Compound	Space group	Case	experiment	Method	Remark	Result
Ni2GeSi	P4/mmm	-	-	MACE-MPA-0 (machine-learned potential)	-	c<sub>11</sub> 160.3 GPa; c<sub>12</sub> 119.2 GPa; c<sub>13</sub> 75.79 GPa; c<sub>33</sub> 125.8 GPa; c<sub>44</sub> -44.80 GPa
InSc<sub>2</sub>N<sub>3</sub>	C2/m, no. 12	-	-	GGA-PBEsol	-	a 16.61 Å; lattice parameter b 3.212 Å; unit-cell parameter c 5.560 Å; density 5.851 g/cm3; ⟨d<sub>NN</sub>⟩ 2.234 Å; cell angle beta (conventional cell) 109.1 degrees
SnZrSSe<sub>3</sub>	-	nanosheet	-	GGA-PBEsol	-	⟨d<sub>NN</sub>⟩ 2.602 Å; vertical distance between the top and bottom atoms 3.146 Å; a 3.692 Å; lattice parameter b 6.624 Å; avg. NN distance at the Zr site (6 neighbors) 2.651 Å
GeSb<sub>2</sub>Te<sub>4</sub>	-	nanosheet, uniaxial ε = +2% along the shortest lattice translation	-	RPBE	-	calculated band gap 0.76 eV
monoclinic MnCoLa<sub>2</sub>O<sub>6</sub>	-	-	-	PBE+U	-	maximum local spin moment 3.290 Bohr magnetons
Ni<sub>2</sub>PtPd	Cmmm, no. 65	in the FePtNi<sub>2</sub> lattice	-	LDA (VWN)	-	DOS near E<sub>F</sub> (about ±0.2 eV) 1.725 states/eV per atom; Fermi-surface average of v<sub>F</sub> 2.507 10⁵ m/s; electron spin polarization in an energy window around E<sub>F</sub> -39.57 %; maximum local spin moment 0.528 Bohr magnetons
LiCu<sub>4</sub>PBi<sub>2</sub>	P4/mmm, no. 123	-	-	WC	-	calculated band gap 0.00 eV
Al<sub>2</sub>GaPAs<sub>2</sub>	P3m1, no. 156	under an applied pressure of 0.5 GPa	-	WC	-	calculated band gap 1.16 eV
SnZnO<sub>3</sub>	C2/m, no. 12	uniaxial strain ∥ [010]: -2%	-	GGA-PBEsol	doubtful	directionally averaged hole effective mass (harmonic mean) 2.857 m_0
6H-ZnS	P6<sub>3</sub>mc, no. 186	-	ZnS (phase not stated): electron mass = 0.28 m_e (at Γ)	GGA-PBE	-	effective mass of electrons 0.17 m_0
Zn<sub>5</sub>S<sub>3</sub>SeTe	C222, no. 21	-	-	vdW-DF-cx	-	directionally averaged hole effective mass (harmonic mean) 0.373 m_0; total-energy difference E − E(ordered Imm2) -1.674 meV atom⁻¹
TiMgO<sub>3</sub>	P4mm, no. 99	-	-	GGA-PBE	doubtful: the cell is unstable against strain in DFT	c<sub>11</sub> 157.0 GPa; c<sub>12</sub> 33.89 GPa; c<sub>13</sub> 33.36 GPa; c<sub>33</sub> 64.96 GPa; c<sub>44</sub> -100.5 GPa
PbGe<sub>2</sub>SiO<sub>8</sub>	C2, no. 5	in the SnGe<sub>2</sub>SiO<sub>8</sub> lattice	-	HSE06@PBE	-	calculated smallest valence-to-conduction band gap at the same k-point 3.229 eV
Al3AsS3	R3m	-	-	r²SCAN	-	ΔE<sub>f</sub> -0.07 eV/atom
MoCrO5S	Pm	-0.5% biaxial strain in the (001) plane	-	PBE+D3(BJ)	without LO-TO splitting	highest-frequency Γ mode without LO–TO splitting 1008 1/cm
Sn<sub>2</sub>ZnMgO<sub>6</sub>	R3, no. 146	+3.6% isotropic strain within the (0001) plane	-	HSE06@PBE	-	calculated band gap 3.22 eV
NaGeNO	Pca2<sub>1</sub>, no. 29	+1.5% shear deformation between [001] and [010]	-	GGA-PBEsol	doubtful	directionally averaged hole effective mass (harmonic mean) 2.953 m_0
body-centered cubic Ti	-	under an applied pressure of 10 GPa	Ti (Im-3m) at ambient pressure: volume = 17.68 Å³/atom (298 K, diffraction)	MACE-MPA-0 (machine-learned potential)	-	volume 15.7 A^3/atom
Mg2GeSiO6	R3	-	-	rigid-ion Morse (force field)	without LO-TO splitting	highest-frequency Γ mode without LO–TO splitting 892 1/cm
Al<sub>5</sub>InP<sub>2</sub>As<sub>4</sub>	Pmm2, no. 25	+2.4% isotropic strain within the (010) plane	-	GFN1-xTB (tight binding)	-	volume 22.9 A^3/atom
Hf<sub>2</sub>PbBaO<sub>6</sub>	Amm2, no. 38	-	-	DFT-LDA	-	directionally averaged hole effective mass (harmonic mean) 0.772 m_0
Ge<sub>2</sub>Sb<sub>2</sub>Te<sub>5</sub>	Cm, no. 8	uniaxial strain ∥ [001]: -2.4%	-	GGA-PBEsol	-	volume 29.4 A^3/atom
ordered ZnSe<sub>0.5</sub>Te<sub>0.5</sub>	P3m1, no. 156	-	-	PBE+rVV10L	-	G<sub>VRH</sub> 23.11 GPa; Young's modulus E in the Hill approximation 60.29 GPa; c<sub>11</sub> 83.95 GPa; c<sub>12</sub> 38.45 GPa; c<sub>13</sub> 29.25 GPa
Zn<sub>2</sub>CdMgS<sub>4</sub>	Pm, no. 6	in the MgCdZn<sub>2</sub>Se<sub>4</sub> lattice	-	PBE0	-	calculated band gap 3.14 eV
B<sub>2</sub>NP	Cm, no. 8	-	-	GFN1-xTB (tight binding)	without LO-TO splitting	highest-frequency Γ mode without LO–TO splitting 1019 1/cm
LaRbF<sub>4</sub>	R-3m, no. 166	+0.8% isotropic strain within the (0001) plane	-	DFT-LDA	-	strain along the (0001) plane normal -0.739 %
Ge<sub>7</sub>C	P3m1, no. 156	biaxially strained by +1.6% in the (0001) plane, cell otherwise fixed	-	r²SCAN	-	total energy per atom referenced to zero strain 6.092 meV atom⁻¹; average in-plane stress (tensile positive) 3.076 GPa
Al<sub>3</sub>B<sub>3</sub>N<sub>5</sub>As	P3m1, no. 156	in the Al<sub>3</sub>B<sub>3</sub>N<sub>5</sub>P lattice	-	rev-vdW-DF2	-	⟨d<sub>NN</sub>⟩ 1.762 Å; avg. NN distance at the As site (3 neighbors) 2.052 Å
GeTa4C4Sn	P3m1	-	-	MACE-MPA-0 (machine-learned potential)	-	G<sub>VRH</sub> 24.61 GPa; Young's modulus E in the Hill approximation 69.36 GPa; c<sub>11</sub> 171.9 GPa; c<sub>12</sub> 134.1 GPa; c<sub>13</sub> 87.75 GPa; c<sub>33</sub> 185.9 GPa
Ga<sub>2</sub>MgLiGe<sub>2</sub>	P3m1, no. 156	-	-	MACE-MPA-0 (machine-learned potential)	-	softest optical mode frequency at q = 0 (negative if unstable) 74.44 1/cm
ZrLi<sub>8</sub>O<sub>6</sub>	R-3, no. 148	under an applied pressure of 9 GPa	-	GGA-PBEsol	-	calculated band gap 5.10 eV
CdAg<sub>3</sub>	P6<sub>3</sub>/mmc, no. 194	uniaxial strain ∥ [0001]: +0.75%	-	GGA-PBEsol	-	average Poisson strain -0.191 %